Simulation summary

- SrPbZn2O2S2 in P3m1, uniaxial strain ε = -1.2% along [11-20]: r²SCAN+rVV10 lattice parameter a 3.856 Å, unit cell dimension c 11.90 Å, mass density 5.698 g cm⁻³, ⟨dNN⟩ 2.144 Å, distance from oxygen to the closest atom in its first coordination shell 1.903 Å, distance from oxygen to the furthest atom in its first coordination sphere 1.921 Å
- SrPbH2O2ClBr in P3m1: HSE06 hybrid DFT lattice parameter a 4.200 Å, unit cell dimension c 10.30 Å, mass density 4.686 g cm⁻³, ⟨dNN⟩ 1.829 Å, distance from lead to the closest atom in its first coordination shell 2.516 Å, distance from lead to the furthest atom in its first coordination sphere 2.516 Å
- WMo5N3 in P3m1, +3% (0001) biaxial strain: r2SCAN meta-GGA lattice parameter a 2.966 Å, unit cell dimension c 14.60 Å, mass density 10.54 g cm⁻³, ⟨dNN⟩ 2.162 Å, distance from nitrogen to the closest atom in its first coordination shell 2.157 Å, distance from nitrogen to the furthest atom in its first coordination sphere 2.180 Å
- MoSn2S5Se in P3m1: rev-vdW-DF2 lattice parameter a 3.569 Å, unit cell dimension c 17.62 Å, mass density 4.890 g cm⁻³, ⟨dNN⟩ 2.546 Å
- Ag5FCl4 in I4/mmm, -1.2% biaxial strain in the (001) plane: r2SCAN meta-GGA lattice parameter a 8.889 Å, unit cell dimension c 5.328 Å, mass density 5.522 g cm⁻³, ⟨dNN⟩ 2.512 Å, distance from fluorine to the closest atom in its first coordination shell 2.407 Å, distance from fluorine to the furthest atom in its first coordination sphere 2.664 Å
- Y3InN2 in P6_3/mmc: r2SCAN meta-GGA lattice parameter a 3.504 Å, unit cell dimension c 21.38 Å, mass density 5.983 g cm⁻³, ⟨dNN⟩ 2.559 Å, distance from nitrogen to the closest atom in its first coordination shell 2.387 Å, distance from nitrogen to the furthest atom in its first coordination sphere 2.492 Å
- SeOCl2 in P2_1/m: HSE06+D3 (remark: doubtful: two programs disagree under rev-vdW-DF2) lattice parameter a 4.548 Å, unit cell dimension c 4.436 Å
- C10H6F6N2O2 in P-1, under 4 GPa pressure: r²SCAN+D3(BJ) lattice parameter a 4.970 Å, cell parameter along the b axis 4.668 Å, unit cell dimension c 9.433 Å, mass density 2.280 g cm⁻³, ⟨dNN⟩ 1.193 Å, distance from carbon to the closest atom in its first coordination shell 1.072 Å [expt.: C10H6F6N2O2 (P-1): a = 5.09, b = 5.416, c = 10.141 Å (single crystal, 294 K, single-crystal diffraction, on the paper's own axes)]
- InGaAl5P7 in R3m, +2% (0001) biaxial strain: HSE06 hybrid DFT lattice parameter a 3.990 Å, unit cell dimension c 66.50 Å, mass density 2.913 g cm⁻³, ⟨dNN⟩ 2.383 Å, distance from phosphorus to the closest atom in its first coordination shell 2.356 Å, distance from phosphorus to the furthest atom in its first coordination sphere 2.554 Å
- In5N3As2 in I4/mmm: r2SCAN meta-GGA lattice parameter a 3.591 Å, unit cell dimension c 27.37 Å, mass density 7.206 g cm⁻³, ⟨dNN⟩ 2.334 Å, distance from nitrogen to the closest atom in its first coordination shell 2.186 Å, distance from nitrogen to the furthest atom in its first coordination sphere 2.539 Å
- C7H3ClN2O2 in P-1, under 3 GPa pressure: r²SCAN+D3(BJ) lattice parameter a 6.805 Å, cell parameter along the b axis 6.873 Å, unit cell dimension c 7.477 Å, mass density 1.936 g cm⁻³, ⟨dNN⟩ 1.220 Å, distance from nitrogen to the closest atom in its first coordination shell 1.155 Å [expt.: C7H3ClN2O2 (P-1): a = 7.226, b = 7.761, c = 7.797 Å (single crystal, 294 K, single-crystal X-ray diffraction, on the paper's own axes)]
- PtFe6Ni7 in P4/mmm: r2SCAN meta-GGA lattice parameter a 2.549 Å, unit cell dimension c 24.79 Å, mass density 9.701 g cm⁻³, ⟨dNN⟩ 2.509 Å, distance from iron to the closest atom in its first coordination shell 2.504 Å, distance from iron to the furthest atom in its first coordination sphere 2.549 Å
- NbW2CN2 in Amm2, -1% uniaxial strain along [100]: r2SCAN meta-GGA lattice parameter a 2.818 Å, cell parameter along the b axis 2.923 Å, unit cell dimension c 15.19 Å, mass density 13.28 g cm⁻³, ⟨dNN⟩ 2.189 Å, distance from nitrogen to the closest atom in its first coordination shell 2.190 Å
- SnMoS2Se2 in Pm, at 8 GPa: r²SCAN+rVV10 lattice parameter a 5.285 Å, cell parameter along the b axis 3.416 Å, unit cell dimension c 6.496 Å, mass density 6.190 g cm⁻³, ⟨dNN⟩ 2.451 Å, distance from sulfur to the closest atom in its first coordination shell 2.323 Å
- CoCu3Al6 in P3m1: r2SCAN meta-GGA lattice parameter a 4.079 Å, unit cell dimension c 9.825 Å, mass density 4.825 g cm⁻³, ⟨dNN⟩ 2.419 Å
- Pt4Ni5 in I4/mmm, +1.6% (001) biaxial strain: DFT (PBEsol) lattice parameter a 7.929 Å, unit cell dimension c 3.644 Å, mass density 15.56 g cm⁻³, ⟨dNN⟩ 2.546 Å, distance from platinum to the closest atom in its first coordination shell 2.537 Å, distance from platinum to the furthest atom in its first coordination sphere 2.855 Å
- AlB4N5 in I-4, uniaxial strain ε = +3% along [001]: HSE06 hybrid DFT lattice parameter a 5.881 Å, unit cell dimension c 3.892 Å, mass density 3.460 g cm⁻³, ⟨dNN⟩ 1.596 Å, distance from nitrogen to the closest atom in its first coordination shell 1.563 Å, distance from nitrogen to the furthest atom in its first coordination sphere 1.625 Å
- MnCo2Zn3 in Cmmm: DFT (PBEsol) lattice parameter a 3.622 Å, cell parameter along the b axis 10.84 Å, unit cell dimension c 3.661 Å, mass density 8.522 g cm⁻³, ⟨dNN⟩ 2.542 Å
- Fe2Co5Ni in I4/mmm, -2% uniaxial strain along [001]: DFT (PBEsol) lattice parameter a 4.968 Å, unit cell dimension c 6.822 Å, mass density 9.172 g cm⁻³, ⟨dNN⟩ 2.448 Å, distance from iron to the closest atom in its first coordination shell 2.448 Å, distance from iron to the furthest atom in its first coordination sphere 2.484 Å
- TeO3 in P6_322: r2SCAN meta-GGA lattice parameter a 4.761 Å, unit cell dimension c 4.444 Å, mass density 6.686 g cm⁻³, ⟨dNN⟩ 1.925 Å [expt.: TeO3 (amorphous): density 5075 kg/m³]
- C10H10O4S2 in P-1, under 4 GPa pressure: HSE06+D3 lattice parameter a 5.055 Å, cell parameter along the b axis 6.532 Å, unit cell dimension c 7.045 Å, mass density 1.948 g cm⁻³, ⟨dNN⟩ 1.171 Å, distance from hydrogen to the closest atom in its first coordination shell 1.022 Å [expt.: C10H10O4S2 (P-1): a = 5.563, b = 6.931, c = 7.617 Å (single crystal, 296 K, single-crystal X-ray diffraction, on the paper's own axes)]
- NbF5 in P4/n, under 3 GPa pressure: HSE06+D3 lattice parameter a 6.047 Å, unit cell dimension c 4.142 Å, mass density 4.119 g cm⁻³, ⟨dNN⟩ 1.854 Å, distance from fluorine to the closest atom in its first coordination shell 1.848 Å, distance from fluorine to the furthest atom in its first coordination sphere 1.880 Å [expt.: NbF5 (monoclinic, C2/m) at ambient pressure: density 3.54 g/cm³ (calculated from X-ray cell)]
- Rb3MnO4 in I-42m: HSE06 hybrid DFT lattice parameter a 6.798 Å, unit cell dimension c 7.319 Å, mass density 3.685 g cm⁻³, ⟨dNN⟩ 2.122 Å, distance from rubidium to the closest atom in its first coordination shell 2.749 Å, distance from rubidium to the furthest atom in its first coordination sphere 3.024 Å
- C4H6N2S3 in P2_1/c: HSE06+D3 lattice parameter a 9.326 Å, cell parameter along the b axis 22.19 Å, unit cell dimension c 7.590 Å, mass density 1.559 g cm⁻³, ⟨dNN⟩ 1.272 Å, conventional-cell β 104.7 degrees